Calculated properties

WC run on hexagonal Pt₃NaC (space group P6/mmm), on the lattice of NaPt3B finished: DOS within ~0.2 eV of EF = 0.207 states/eV per atom
DFT-r2SCAN run on tetragonal Nb₂HfN₃ (space group I4/mmm), +1.5% biaxial strain in the (110) plane finished: out-of-plane strain ε⊥ for the (110) orientation = -0.563 %
DFT-PBE run on tetragonal InNiCo₂ (space group I4/mmm), -1.2% biaxial strain in the (001) plane finished: out-of-plane strain ε⊥ for the (001) orientation = 1.647 %
DFT-PBEsol run on NdCd (space group Pm-3m), -1% biaxial strain in the (110) plane finished: magnetic moment per atom = 1.9 μB per atom
AM05 run on fluorite calcium fluoride finished: atomic volume = 14 A^3/atom [experiment: volume 13.58 Å³/atom (diffraction)]
RPBE run on trigonal CuAgRu (space group P3m1) finished: DOS within ~0.2 eV of EF = 0.923 states/eV per atom
PET-OMAD-S+D3(BJ) (machine-learned potential) run on monoclinic GaIn₅P₂As₄ (space group Cm) finished: lowest Γ-point phonon frequency excluding acoustic modes (imaginary reported as negative) = 35.76 cm^-1
DFT-PBEsol run on In2Si2O7 (space group C2/m), at 3 GPa finished: calculated band gap = 3.0 eV